Relaxed structures from a DFT study of interstitial Ag in AlF3 (R-3c)

They can include metastable forms and reference structures, such as a clean host or a free molecule. Learned potentials proposed many of the starting structures, and made any amorphous part.

A periodic cell (AgAl16F48, atomic moments summing to 0.6 μB), relaxed in r2SCAN:
65
Lattice="-4.884 -8.4593 0 -9.768 0 0 -4.884 -2.8198 -8.323" pbc="T T T"
Al -12.135 -7.052 -8.29
Al -7.371 -7.054 -8.284
Al -9.755 -2.894 -8.305
Al -14.637 -2.848 -8.305
F -8.51 -3.851 -7.459
F -13.371 -3.801 -7.49
F -9.297 -9.872 -7.308
F -8.787 -7.396 -7.264
F -14.175 -9.957 -7.183
F -11.185 -8.164 -7.242
F -16.12 -8.129 -7.206
F -13.583 -7.414 -7.231
F -11.731 -5.681 -7.233
F -6.884 -5.702 -7.194
F -6.06 -3.299 -7.062
F -10.913 -3.322 -7.022
Al -14.628 -8.494 -6.198
Al -9.75 -8.504 -6.225
Al -7.306 -4.254 -6.22
Al -12.189 -4.249 -6.231
F -13.414 -5.225 -5.388
F -8.526 -5.228 -5.363
F -15.639 -9.57 -5.183
F -10.737 -9.591 -5.187
F -13.187 -8.806 -5.165
F -8.309 -8.811 -5.195
F -15.083 -7.089 -5.188
F -10.188 -7.109 -5.186
F -12.659 -2.818 -5.238
F -7.757 -2.821 -5.221
F -10.965 -4.674 -5.02
F -6.083 -4.672 -4.995
Al -14.637 -5.668 -4.167
Al -9.767 -5.677 -4.181
Al -12.201 -1.447 -4.169
Al -7.298 -1.448 -4.157
F -13.472 -6.685 -3.316
F -8.528 -6.667 -3.322
F -9.343 -4.215 -3.164
F -11.753 -8.534 -3.091
F -6.847 -8.537 -3.105
F -11.138 -6.14 -3.115
F -4.42 -4.252 -3.134
F -11.186 -2.513 -3.149
F -6.309 -2.542 -3.116
F -8.74 -1.76 -3.117
F -3.87 -1.776 -3.131
F -6.091 -6.149 -2.978
Al -12.258 -7.112 -2.086
Al -7.28 -7.13 -2.094
Al -4.863 -2.852 -2.084
Al -9.753 -2.797 -2.091
F -13.539 -8.035 -1.291
F -8.484 -8.163 -1.226
F -12.669 -5.641 -1.059
F -7.47 -5.63 -1.079
Ag -9.807 -5.792 -1.025
F -5.829 -3.898 -1.001
F -10.885 -3.707 -1.016
F -8.322 -3.202 -1.025
F -3.458 -3.161 -1.014
F -5.299 -1.497 -0.998
F -10.18 -1.439 -1.008
F -11.228 -7.808 -0.769
F -6.118 -7.562 -0.826

A periodic cell (AgAl16F48, atomic moments summing to 0.6 μB), relaxed in r2SCAN:
65
Lattice="-4.884 -8.4593 0 -9.768 0 0 -4.884 -2.8198 -8.323" pbc="T T T"
Al -12.158 -7.012 -8.308
Al -7.385 -7.023 -8.309
Al -9.763 -2.882 -8.309
Al -4.885 -2.819 -8.319
F -9.343 -9.867 -7.29
F -8.798 -7.382 -7.29
F -11.764 -5.614 -7.284
F -13.643 -3.894 -7.29
F -8.749 -3.924 -7.284
F -11.19 -3.177 -7.25
F -6.321 -3.156 -7.29
F -14.24 -9.936 -7.217
F -16.137 -8.075 -7.218
F -11.192 -8.099 -7.245
F -13.576 -7.363 -7.215
F -6.926 -5.644 -7.243
Al -14.651 -8.459 -6.232
Al -9.768 -8.468 -6.239
Al -12.217 -4.225 -6.239
Al -7.32 -4.225 -6.238
F -10.763 -9.554 -5.212
F -15.674 -9.526 -5.22
F -13.218 -8.805 -5.213
F -8.333 -8.793 -5.212
F -10.181 -7.055 -5.211
F -15.067 -7.043 -5.215
F -13.217 -5.302 -5.213
F -8.329 -5.291 -5.204
F -10.786 -4.573 -5.211
F -5.881 -4.544 -5.211
F -12.661 -2.819 -5.214
F -7.754 -2.819 -5.211
Al -17.102 -9.874 -4.188
Al -12.204 -9.873 -4.186
Al -14.652 -5.631 -4.187
Al -9.768 -5.639 -4.193
F -11.809 -8.455 -3.181
F -8.694 -6.734 -3.207
F -11.256 -6.023 -3.211
F -6.305 -6 -3.176
F -9.358 -4.163 -3.206
F -11.187 -2.465 -3.182
F -6.882 -8.486 -3.14
F -13.677 -6.719 -3.143
F -4.46 -4.232 -3.135
F -6.321 -2.483 -3.135
F -8.746 -1.712 -3.135
F -3.874 -1.746 -3.135
Al -12.268 -7.075 -2.117
Al -7.274 -7.086 -2.115
Al -9.763 -2.756 -2.116
Al -4.885 -2.819 -2.106
F -13.268 -8.121 -1.07
F -10.94 -7.666 -1.052
F -5.866 -7.428 -1.072
F -12.65 -5.638 -1.053
Ag -9.77 -5.639 -1.051
F -10.94 -3.611 -1.05
F -8.329 -3.145 -1.05
F -10.17 -1.364 -1.073
F -8.326 -8.135 -1.05
F -7.425 -5.639 -1.05
F -5.868 -3.851 -1.033
F -3.503 -3.156 -1.029
F -5.284 -1.455 -1.028

A periodic cell (AgAl16F48, charge +2, net moment 1 μB), relaxed in HSE06 with forces of up to 0.29 eV/Å left:
65
Lattice="-4.884 -8.4593 0 -9.768 0 0 -4.884 -2.8198 -8.323" pbc="T T T"
Al -17.089 -7.089 -8.309
Al -12.23 -7.066 -8.262
Al -14.64 -2.83 -8.315
Al -9.815 -2.817 -8.291
F -14.216 -9.886 -7.288
F -9.357 -9.888 -7.286
F -16.117 -8.178 -7.299
F -11.205 -8.132 -7.3
F -13.686 -7.412 -7.335
F -8.772 -7.394 -7.297
F -6.913 -5.675 -7.262
F -11.797 -5.639 -7.311
F -13.658 -3.92 -7.281
F -6.32 -3.182 -7.279
F -11.235 -3.132 -7.283
F -8.803 -3.899 -7.246
Al -14.697 -8.491 -6.288
Al -9.757 -8.482 -6.263
Al -12.205 -4.22 -6.27
Al -7.349 -4.243 -6.317
F -13.253 -8.753 -5.254
F -15.078 -7.063 -5.26
F -15.662 -9.548 -5.207
F -10.804 -9.518 -5.211
F -8.343 -8.817 -5.209
F -10.193 -7.075 -5.221
F -13.171 -5.325 -5.22
F -10.774 -4.585 -5.23
F -5.918 -4.621 -5.165
F -12.657 -2.854 -5.204
F -7.686 -2.84 -5.151
F -8.325 -5.269 -5.145
Al -12.264 -9.737 -4.223
Al -14.543 -5.732 -4.248
Al -9.844 -5.695 -4.191
Al -12.217 -1.445 -4.207
F -6.349 -6.155 -3.2
F -8.765 -1.787 -3.156
F -6.939 -8.54 -3.106
F -11.822 -8.411 -3.148
F -13.659 -6.715 -3.112
F -8.758 -6.698 -3.105
F -11.225 -5.973 -3.119
F -9.358 -4.244 -3.128
Ag -7.076 -4.235 -3.127
F -4.625 -4.247 -3.125
F -11.226 -2.516 -3.137
F -6.355 -2.339 -3.056
F -3.893 -1.781 -3.146
Al -9.842 -2.792 -2.066
Al -7.378 -7.213 -2.032
Al -12.216 -7.045 -2.049
Al -4.778 -2.759 -2.006
F -12.656 -5.631 -1.057
F -7.681 -5.646 -1.108
F -5.913 -3.87 -1.084
F -8.325 -3.22 -1.111
F -8.369 -8.193 -1
F -13.228 -8.128 -1.045
F -10.776 -7.393 -1.047
F -5.919 -7.431 -1.043
F -10.774 -3.9 -1.026
F -3.403 -3.16 -1.034
F -10.197 -1.413 -1.036
F -5.308 -1.422 -1

A periodic cell (AgAl16F48, charge +1), relaxed in HSE06:
65
Lattice="-4.884 -8.4593 0 -9.768 0 0 -4.884 -2.8198 -8.323" pbc="T T T"
Al -17.104 -7.08 -8.31
Al -12.218 -7.064 -8.289
Al -14.645 -2.829 -8.31
Al -9.788 -2.825 -8.311
F -14.226 -9.884 -7.291
F -9.33 -9.884 -7.289
F -16.102 -8.153 -7.29
F -11.189 -8.13 -7.311
F -13.653 -7.422 -7.307
F -8.771 -7.393 -7.288
F -6.925 -5.666 -7.271
F -11.808 -5.643 -7.307
F -13.654 -3.916 -7.292
F -8.768 -3.885 -7.272
F -11.218 -3.156 -7.289
F -6.304 -3.179 -7.266
Al -14.673 -8.485 -6.268
Al -9.761 -8.48 -6.268
Al -12.22 -4.228 -6.268
Al -7.334 -4.245 -6.287
F -15.666 -9.548 -5.215
F -10.798 -9.521 -5.248
F -13.243 -8.796 -5.22
F -8.346 -8.806 -5.21
F -15.054 -7.067 -5.246
F -10.212 -7.085 -5.22
F -13.205 -5.312 -5.221
F -8.385 -5.277 -5.198
F -10.804 -4.604 -5.243
F -5.917 -4.638 -5.193
F -12.648 -2.836 -5.215
F -7.704 -2.821 -5.194
Al -12.215 -9.792 -4.197
Al -14.582 -5.703 -4.198
Al -9.857 -5.697 -4.198
Al -12.218 -1.425 -4.199
F -6.922 -8.512 -3.121
F -11.808 -8.439 -3.134
F -13.611 -6.73 -3.134
F -8.734 -6.673 -3.13
F -6.212 -6.187 -3.127
F -11.23 -6.023 -3.132
F -9.571 -4.244 -3.128
Ag -7.335 -4.246 -3.127
F -4.531 -4.245 -3.127
F -11.231 -2.469 -3.125
F -6.213 -2.304 -3.129
F -8.735 -1.816 -3.126
F -3.845 -1.758 -3.122
Al -7.33 -7.158 -2.059
Al -12.218 -7.064 -2.057
Al -9.857 -2.791 -2.059
Al -4.813 -2.785 -2.058
F -7.704 -5.669 -1.06
F -5.916 -3.851 -1.06
F -8.383 -3.212 -1.058
F -8.358 -8.156 -1.038
F -13.229 -8.141 -1.044
F -10.781 -7.402 -1.042
F -5.914 -7.427 -1.007
F -12.646 -5.651 -1.042
F -10.802 -3.882 -1.011
F -3.437 -3.176 -1.034
F -10.211 -1.402 -1.036
F -5.288 -1.422 -1.009

A periodic cell (AgAl16F48, net moment 1 μB), relaxed in HSE06:
65
Lattice="-4.884 -8.4593 0 -9.768 0 0 -4.884 -2.8198 -8.323" pbc="T T T"
Al -19.529 -11.275 -8.32
Al -14.66 -11.275 -8.32
Al -17.094 -7.057 -8.32
Al -12.21 -7.05 -8.311
F -14.24 -9.871 -7.293
F -9.329 -9.87 -7.292
F -16.094 -8.134 -7.293
F -11.188 -8.109 -7.293
F -13.639 -7.409 -7.296
F -8.754 -7.397 -7.293
F -11.809 -5.636 -7.292
F -6.921 -5.646 -7.292
F -13.639 -3.883 -7.292
F -8.754 -3.871 -7.293
F -6.303 -3.173 -7.294
F -11.21 -3.144 -7.294
Al -14.66 -8.463 -6.267
Al -9.761 -8.464 -6.266
Al -12.21 -4.221 -6.266
Al -7.326 -4.229 -6.275
F -10.798 -9.503 -5.261
F -15.038 -7.044 -5.263
F -8.404 -5.317 -5.292
F -10.79 -4.599 -5.263
F -5.844 -4.622 -5.293
F -7.728 -2.75 -5.294
F -15.665 -9.518 -5.212
F -13.235 -8.774 -5.222
F -8.342 -8.804 -5.214
F -10.203 -7.073 -5.221
F -13.191 -5.296 -5.218
F -12.621 -2.82 -5.215
Al -17.095 -9.869 -4.184
Al -12.217 -9.809 -4.197
Al -14.596 -5.664 -4.197
Al -9.818 -5.674 -4.197
F -11.826 -8.414 -3.157
F -13.589 -6.703 -3.154
F -11.223 -6.031 -3.157
F -6.939 -8.504 -3.107
F -8.763 -6.719 -3.132
F -6.153 -6.269 -3.135
F -9.677 -4.229 -3.132
Ag -7.327 -4.228 -3.131
F -4.454 -4.231 -3.13
F -11.221 -2.428 -3.107
F -6.153 -2.192 -3.129
F -3.82 -1.758 -3.108
F -8.766 -1.739 -3.133
Al -7.333 -7.111 -2.066
Al -12.21 -7.049 -2.08
Al -9.817 -2.784 -2.066
Al -4.83 -2.795 -2.065
F -10.781 -7.398 -1.05
F -13.226 -8.112 -1.049
F -8.352 -8.143 -1.042
F -5.914 -7.417 -1.003
F -7.727 -5.708 -0.972
F -12.623 -5.637 -1.05
F -10.791 -3.858 -1.001
F -5.845 -3.839 -0.97
F -3.423 -3.159 -1.043
F -8.406 -3.142 -0.971
F -10.203 -1.384 -1.042
F -5.273 -1.413 -1.001

A periodic cell (AgAl16F48, charge -1), relaxed in HSE06 with forces of up to 0.14 eV/Å left:
65
Lattice="-4.884 -8.4593 0 -9.768 0 0 -4.884 -2.8198 -8.323" pbc="T T T"
Al -17.104 -7.089 -8.313
Al -12.149 -7.067 -8.31
F -8.739 -7.472 -7.289
F -13.595 -7.438 -7.289
F -11.726 -5.669 -7.285
F -13.556 -3.966 -7.329
F -8.653 -3.92 -7.314
F -6.202 -3.265 -7.333
F -16.051 -8.129 -7.229
F -11.186 -8.118 -7.241
F -6.884 -5.716 -7.249
F -11.038 -3.222 -7.234
F -9.52 -9.96 -7.074
F -14.026 -9.942 -7.056
Al -12.127 -4.219 -6.271
Al -7.228 -4.223 -6.283
Al -14.58 -8.486 -6.193
Al -9.745 -8.486 -6.195
F -10.07 -7.015 -5.266
F -13.164 -5.252 -5.255
F -10.675 -4.528 -5.254
F -15.611 -9.53 -5.165
F -8.279 -8.805 -5.172
F -14.996 -7.037 -5.211
F -8.259 -5.228 -5.2
F -5.835 -4.589 -5.197
F -12.566 -2.809 -5.224
F -7.594 -2.786 -5.246
F -10.739 -9.427 -5.05
F -13.18 -8.754 -5.08
Al -14.554 -5.614 -4.182
Al -9.699 -5.624 -4.215
Al -12.156 -1.426 -4.151
Al -7.287 -1.422 -4.106
F -11.144 -5.932 -3.327
F -8.558 -6.71 -3.224
F -13.46 -6.589 -3.235
F -8.725 -1.932 -3.181
F -6.775 -8.494 -3.113
F -6.158 -6.018 -3.08
F -9.297 -4.291 -3.061
F -4.411 -4.186 -3.141
F -11.169 -2.527 -3.116
F -6.268 -2.516 -3.094
F -3.813 -1.75 -3.112
F -11.766 -8.547 -2.987
Al -7.19 -7.094 -2.071
Al -9.751 -2.857 -2.055
Al -4.828 -2.818 -2.064
F -13.883 -8.382 -1.86
Al -12.442 -7.258 -1.887
Ag -10.199 -6.429 -1.224
F -7.696 -5.642 -1.069
F -12.772 -5.519 -1.141
F -8.102 -8.246 -1.045
F -10.766 -3.968 -1.035
F -5.838 -3.914 -1.03
F -8.3 -3.202 -1.022
F -3.41 -3.118 -1.003
F -5.252 -1.435 -1.032
F -5.876 -7.276 -0.88
F -10.23 -1.586 -0.931
F -12.746 -7.696 -0.171
Al -14.483 -8.455 -0.081
Al -9.663 -8.447 -0.007

A periodic cell (AgAl16F48, charge +3, net moment 2 μB), relaxed in HSE06:
65
Lattice="-4.884 -8.4593 0 -9.768 0 0 -4.884 -2.8198 -8.323" pbc="T T T"
Al -12.195 -7.052 -8.307
F -9.3 -9.861 -7.3
F -16.075 -8.158 -7.301
F -11.163 -8.122 -7.32
F -13.639 -7.412 -7.322
F -6.796 -5.673 -7.311
F -11.786 -5.624 -7.32
F -8.816 -3.959 -7.311
F -11.213 -3.141 -7.301
F -6.322 -3.069 -7.312
F -14.195 -9.916 -7.236
F -8.718 -7.353 -7.239
F -13.675 -3.89 -7.237
Al -7.312 -4.234 -6.554
Al -14.661 -8.461 -6.278
Al -9.743 -8.483 -6.278
Al -12.182 -4.212 -6.277
F -10.82 -9.558 -5.227
F -15.644 -9.481 -5.184
F -8.366 -8.825 -5.186
F -13.225 -8.721 -5.205
F -10.233 -7.109 -5.206
F -15.052 -6.989 -5.229
F -13.126 -5.324 -5.204
F -8.256 -5.323 -5.198
F -10.712 -4.608 -5.228
F -5.893 -4.505 -5.197
F -7.783 -2.867 -5.197
F -12.573 -2.849 -5.186
Al -17.079 -9.872 -4.184
Al -12.214 -9.646 -4.158
Al -9.939 -5.771 -4.158
Al -14.432 -5.739 -4.157
Ag -7.31 -4.231 -3.72
F -11.688 -8.411 -3.072
F -6.929 -8.446 -3.121
F -13.624 -6.814 -3.073
F -8.745 -6.654 -3.14
F -6.293 -5.96 -3.136
F -11.273 -5.936 -3.074
F -9.317 -4.251 -3.135
F -4.497 -4.264 -3.139
F -11.152 -2.459 -3.122
F -6.324 -2.487 -3.134
F -8.693 -1.78 -3.141
F -3.856 -1.795 -3.123
Al -12.195 -7.053 -1.986
Al -7.35 -7.145 -2.005
Al -4.768 -2.81 -2.004
Al -9.815 -2.743 -2.005
F -5.854 -7.382 -1.069
F -7.708 -5.63 -1.111
F -10.766 -3.919 -1.068
F -5.9 -3.877 -1.108
F -8.322 -3.189 -1.111
F -5.311 -1.395 -1.07
F -13.154 -8.181 -1.018
F -8.341 -8.161 -0.995
F -10.736 -7.318 -1.019
F -12.693 -5.655 -1.021
F -3.392 -3.159 -0.996
F -10.198 -1.375 -0.997
Al -14.589 -8.424 -0.002
Al -9.811 -8.44 -0.002
Al -12.185 -4.294 -0.002

A periodic cell (AgAl16F48, charge +3, net moment 2 μB), relaxed in DD-RSH-CAM:
65
Lattice="-4.884 -8.4593 0 -9.768 0 0 -4.884 -2.8198 -8.323" pbc="T T T"
Al -12.195 -7.052 -8.301
F -9.431 -9.85 -7.315
F -16.001 -8.051 -7.316
F -11.104 -8.01 -7.304
F -13.571 -7.52 -7.307
F -6.896 -5.668 -7.322
F -11.913 -5.629 -7.304
F -8.762 -3.876 -7.323
F -11.157 -3.259 -7.317
F -6.278 -3.157 -7.325
F -14.317 -9.922 -7.227
F -8.651 -7.456 -7.23
F -13.62 -3.781 -7.227
Al -7.312 -4.233 -6.552
Al -14.661 -8.463 -6.271
Al -9.741 -8.482 -6.271
Al -12.184 -4.212 -6.271
F -10.877 -9.471 -5.225
F -15.716 -9.369 -5.186
F -8.427 -8.943 -5.188
F -13.291 -8.838 -5.183
F -10.098 -7.107 -5.183
F -14.95 -6.983 -5.227
F -13.194 -5.209 -5.181
F -8.27 -5.249 -5.181
F -10.759 -4.7 -5.227
F -5.95 -4.554 -5.18
F -7.713 -2.892 -5.181
F -12.44 -2.843 -5.189
Al -17.079 -9.872 -4.179
Al -12.218 -9.668 -4.149
Al -9.92 -5.763 -4.149
Al -14.448 -5.726 -4.148
Ag -7.308 -4.229 -3.745
F -6.312 -5.966 -3.169
F -9.312 -4.233 -3.169
F -6.311 -2.501 -3.167
F -11.794 -8.426 -3.064
F -7.053 -8.436 -3.125
F -13.585 -6.716 -3.066
F -8.701 -6.558 -3.125
F -11.209 -6.02 -3.067
F -4.6 -4.275 -3.123
F -11.081 -2.355 -3.125
F -8.633 -1.865 -3.127
F -3.801 -1.908 -3.127
Al -12.195 -7.053 -1.99
Al -7.35 -7.129 -2.013
Al -9.8 -2.751 -2.013
Al -4.783 -2.818 -2.013
F -5.898 -7.478 -1.098
F -7.594 -5.625 -1.106
F -10.827 -3.834 -1.097
F -5.96 -3.781 -1.103
F -8.375 -3.29 -1.107
F -5.207 -1.385 -1.098
F -13.208 -8.085 -1.017
F -8.388 -8.045 -0.987
F -10.792 -7.412 -1.019
F -12.583 -5.656 -1.021
F -3.468 -3.257 -0.989
F -10.074 -1.392 -0.99
Al -14.592 -8.423 -0.007
Al -9.81 -8.442 -0.007
Al -12.183 -4.292 -0.007

A periodic cell (AgAl16F48, charge +2, net moment 1 μB), relaxed in DD-RSH-CAM:
65
Lattice="-4.884 -8.4593 0 -9.768 0 0 -4.884 -2.8198 -8.323" pbc="T T T"
Al -17.091 -7.087 -8.312
Al -12.226 -7.067 -8.263
Al -14.641 -2.827 -8.316
Al -9.807 -2.821 -8.302
F -14.36 -9.887 -7.287
F -9.493 -9.886 -7.287
F -16.048 -8.049 -7.289
F -11.144 -8.022 -7.291
F -13.617 -7.519 -7.326
F -8.711 -7.509 -7.301
F -7.041 -5.67 -7.269
F -11.928 -5.643 -7.305
F -13.594 -3.803 -7.279
F -8.731 -3.794 -7.259
F -11.163 -3.265 -7.293
F -6.259 -3.29 -7.287
Al -14.692 -8.488 -6.278
Al -9.758 -8.482 -6.261
Al -12.208 -4.223 -6.266
Al -7.343 -4.243 -6.316
F -13.308 -8.888 -5.25
F -15.726 -9.434 -5.202
F -10.854 -9.413 -5.198
F -8.407 -8.929 -5.215
F -14.949 -7.066 -5.24
F -10.056 -7.07 -5.219
F -13.254 -5.203 -5.212
F -10.837 -4.695 -5.225
F -5.985 -4.711 -5.157
F -12.516 -2.846 -5.209
F -7.572 -2.848 -5.153
F -8.376 -5.162 -5.136
Al -12.255 -9.762 -4.216
Al -14.561 -5.718 -4.23
Al -9.838 -5.693 -4.19
Al -12.218 -1.437 -4.204
F -6.307 -6.164 -3.178
F -8.694 -1.907 -3.153
F -3.836 -1.894 -3.156
F -7.07 -8.515 -3.119
F -11.949 -8.44 -3.131
F -13.598 -6.601 -3.105
F -8.688 -6.576 -3.105
F -11.158 -6.094 -3.123
F -9.446 -4.243 -3.129
Ag -7.147 -4.238 -3.127
F -4.74 -4.247 -3.124
F -11.161 -2.398 -3.132
F -6.318 -2.339 -3.079
Al -12.216 -7.052 -2.051
Al -9.838 -2.795 -2.066
Al -7.365 -7.185 -2.042
Al -4.79 -2.775 -2.022
F -10.842 -7.511 -1.051
F -5.97 -7.535 -1.053
F -12.516 -5.64 -1.051
F -7.567 -5.636 -1.108
F -5.981 -3.773 -1.09
F -8.374 -3.325 -1.122
F -8.424 -8.053 -1.006
F -13.289 -8.017 -1.038
F -10.835 -3.793 -1.029
F -3.482 -3.281 -1.04
F -10.056 -1.417 -1.038
F -5.182 -1.418 -1.025

A periodic cell (AgAl16F48, charge +1), relaxed in DD-RSH-CAM with forces of up to 0.14 eV/Å left:
65
Lattice="-4.884 -8.4593 0 -9.768 0 0 -4.884 -2.8198 -8.323" pbc="T T T"
Al -17.105 -7.078 -8.316
Al -12.218 -7.064 -8.292
Al -14.646 -2.83 -8.315
Al -9.787 -2.825 -8.316
F -14.365 -9.884 -7.29
F -9.473 -9.885 -7.288
F -16.03 -8.028 -7.29
F -11.127 -8.012 -7.302
F -13.582 -7.535 -7.299
F -8.702 -7.514 -7.288
F -7.059 -5.661 -7.279
F -11.942 -5.649 -7.298
F -13.585 -3.796 -7.292
F -8.697 -3.773 -7.28
F -11.146 -3.281 -7.288
F -6.242 -3.298 -7.276
Al -14.671 -8.484 -6.263
Al -9.763 -8.479 -6.263
Al -12.221 -4.23 -6.263
Al -7.334 -4.245 -6.287
F -15.736 -9.425 -5.212
F -10.863 -9.405 -5.235
F -13.308 -8.927 -5.213
F -8.416 -8.928 -5.208
F -14.921 -7.068 -5.234
F -10.065 -7.077 -5.215
F -13.286 -5.189 -5.214
F -8.441 -5.162 -5.197
F -10.871 -4.719 -5.231
F -5.988 -4.745 -5.195
F -12.506 -2.836 -5.213
F -7.576 -2.829 -5.195
Al -12.214 -9.815 -4.191
Al -14.601 -5.693 -4.191
Al -9.838 -5.686 -4.191
Al -12.218 -1.425 -4.194
F -11.954 -8.455 -3.13
F -7.069 -8.496 -3.125
F -13.552 -6.596 -3.13
F -8.668 -6.559 -3.13
F -6.183 -6.237 -3.127
F -11.144 -6.142 -3.127
F -9.632 -4.245 -3.127
Ag -7.332 -4.245 -3.128
F -4.662 -4.245 -3.128
F -11.145 -2.35 -3.129
F -6.184 -2.253 -3.128
F -8.67 -1.931 -3.127
F -3.785 -1.892 -3.126
Al -12.218 -7.064 -2.062
Al -7.33 -7.134 -2.065
Al -9.838 -2.803 -2.065
Al -4.834 -2.797 -2.065
F -7.577 -5.66 -1.061
F -5.987 -3.745 -1.06
F -8.44 -3.327 -1.058
F -13.299 -8.019 -1.046
F -8.424 -8.023 -1.044
F -10.852 -7.524 -1.044
F -5.98 -7.543 -1.019
F -12.504 -5.651 -1.045
F -10.87 -3.768 -1.023
F -3.517 -3.299 -1.041
F -10.064 -1.411 -1.043
F -5.154 -1.421 -1.021

A periodic cell (AgAl16F48, net moment 1 μB), relaxed in DD-RSH-CAM:
65
Lattice="-4.884 -8.4593 0 -9.768 0 0 -4.884 -2.8198 -8.323" pbc="T T T"
Al -12.21 -7.05 -8.3
F -14.376 -9.87 -7.292
F -9.473 -9.87 -7.292
F -16.022 -8.011 -7.292
F -11.123 -7.991 -7.281
F -13.571 -7.523 -7.284
F -8.688 -7.514 -7.295
F -11.942 -5.638 -7.28
F -7.056 -5.643 -7.304
F -13.571 -3.766 -7.292
F -8.686 -3.758 -7.304
F -11.138 -3.27 -7.295
F -6.239 -3.289 -7.306
Al -14.659 -8.464 -6.26
Al -9.761 -8.463 -6.26
Al -12.211 -4.222 -6.26
Al -7.326 -4.229 -6.286
F -8.468 -5.19 -5.296
F -5.922 -4.738 -5.297
F -7.587 -2.759 -5.298
F -15.735 -9.397 -5.209
F -10.861 -9.385 -5.245
F -13.302 -8.905 -5.217
F -8.412 -8.927 -5.211
F -10.056 -7.067 -5.217
F -14.904 -7.047 -5.248
F -13.271 -5.173 -5.213
F -10.861 -4.714 -5.247
F -12.48 -2.819 -5.212
Al -17.094 -9.869 -4.178
Al -12.213 -9.825 -4.191
Al -14.613 -5.658 -4.191
Al -9.805 -5.664 -4.192
F -11.137 -6.151 -3.152
F -7.087 -8.49 -3.112
F -11.971 -8.43 -3.15
F -13.528 -6.567 -3.148
F -8.702 -6.61 -3.131
F -6.115 -6.333 -3.135
F -9.756 -4.23 -3.131
Ag -7.326 -4.23 -3.132
F -4.579 -4.231 -3.13
F -11.136 -2.309 -3.113
F -6.113 -2.125 -3.13
F -3.759 -1.893 -3.115
F -8.702 -1.849 -3.133
Al -7.329 -7.093 -2.072
Al -12.211 -7.049 -2.086
Al -9.805 -2.795 -2.072
Al -4.845 -2.8 -2.072
F -13.295 -7.99 -1.051
F -10.852 -7.519 -1.054
F -12.481 -5.637 -1.054
F -8.418 -8.012 -1.046
F -5.978 -7.534 -1.018
F -7.587 -5.699 -0.967
F -10.861 -3.744 -1.016
F -5.922 -3.72 -0.964
F -8.468 -3.268 -0.967
F -3.503 -3.284 -1.048
F -10.056 -1.391 -1.048
F -5.137 -1.41 -1.017
Al -14.645 -8.456 -0.003
Al -9.775 -8.454 -0.003
Al -12.211 -4.237 -0.003

A periodic cell (AgAl16F48, charge -1), relaxed in DD-RSH-CAM with forces of up to 0.14 eV/Å left:
65
Lattice="-4.884 -8.4593 0 -9.768 0 0 -4.884 -2.8198 -8.323" pbc="T T T"
Al -17.098 -7.092 -8.315
Al -12.15 -7.08 -8.306
F -11.104 -8.036 -7.264
F -13.529 -7.555 -7.28
F -8.663 -7.608 -7.301
F -11.854 -5.682 -7.276
F -7.009 -5.709 -7.25
F -13.535 -3.886 -7.29
F -8.617 -3.816 -7.305
F -6.161 -3.358 -7.331
F -11.04 -3.317 -7.281
F -15.979 -8.033 -7.243
F -9.608 -9.975 -7.077
F -14.165 -9.959 -7.031
Al -12.136 -4.224 -6.271
Al -7.231 -4.213 -6.28
Al -14.584 -8.486 -6.184
Al -9.733 -8.499 -6.204
F -9.907 -7.003 -5.313
F -10.715 -4.616 -5.291
F -15.672 -9.414 -5.151
F -8.341 -8.914 -5.16
F -14.88 -7.032 -5.214
F -13.21 -5.153 -5.226
F -8.301 -5.114 -5.195
F -5.893 -4.69 -5.188
F -12.437 -2.811 -5.217
F -7.49 -2.771 -5.242
F -10.802 -9.31 -5.067
F -13.237 -8.853 -5.073
Al -14.55 -5.622 -4.17
Al -9.683 -5.621 -4.243
Al -12.153 -1.429 -4.145
Al -7.279 -1.412 -4.104
F -11.074 -6.042 -3.39
F -8.513 -6.6 -3.207
F -13.401 -6.507 -3.228
F -6.901 -8.494 -3.103
F -6.094 -6.131 -3.068
F -9.413 -4.279 -3.076
F -4.529 -4.207 -3.117
F -11.092 -2.417 -3.108
F -6.197 -2.413 -3.107
F -8.639 -1.988 -3.13
F -3.748 -1.865 -3.107
F -11.854 -8.539 -2.995
Al -7.195 -7.098 -2.064
Al -9.736 -2.857 -2.055
Al -4.829 -2.82 -2.061
F -13.932 -8.287 -1.901
Al -12.472 -7.267 -1.886
Ag -10.194 -6.39 -1.241
F -7.603 -5.653 -1.061
F -12.683 -5.543 -1.135
F -8.161 -8.163 -1.039
F -10.82 -3.883 -1.044
F -5.905 -3.814 -1.031
F -8.363 -3.324 -1.015
F -3.475 -3.215 -0.991
F -5.145 -1.429 -1.04
F -5.937 -7.386 -0.86
F -10.088 -1.573 -0.926
F -12.823 -7.696 -0.182
Al -14.492 -8.458 -0.072
Al -9.694 -8.437 -0.009
